DFT results

crystal; space group; case; functional; result; experiment
germanium(IV) sulfide; P21/c; -; HSE06+BSE; "binding energy of the lowest direct exciton 0.947 eV; refractive index at 589 nm with excitons 2.398"; GeS2 (amorphous): refractive index 2.2 (at 589 nm)
Bi2SnGa; Fm-3m; -; r2SCAN meta-GGA; volume 27 Å³/atom; -
molybdenum trisulphide; Pnma; +2.4% biaxial (001) strain at constant perpendicular cell length; HSE06 hybrid DFT; computed band gap 1.6 eV; -
L12 AgPt3; -; uniaxially strained by +1% along [110]; DFT-LDA; computed band gap 0.0 eV; -
thiourea phase V (CH4N2S); -; -; r²SCAN+D3(BJ); mean electron effective mass 1.45 m_e; -
thallium lead iodide; Pnma; -; DFT-LDA; computed smallest direct gap 2.235 eV; TlPbI3 (Cmcm): band gap 2.25 eV (single crystal)
ZrHf4Se10; -; freestanding sheet, +1.5% in-plane biaxial strain; DFT-LDA; ionization energy 6.0 eV; -
Sn2W5V; P-4m2; -; r2SCAN meta-GGA; "density 15.24 g/cm³; mean distance to the nearest neighbour 2.607 Å; lattice constant a 5.111 Å; lattice constant c 5.037 Å; mean distance from the W site to its first shell of neighbours 2.939 Å"; -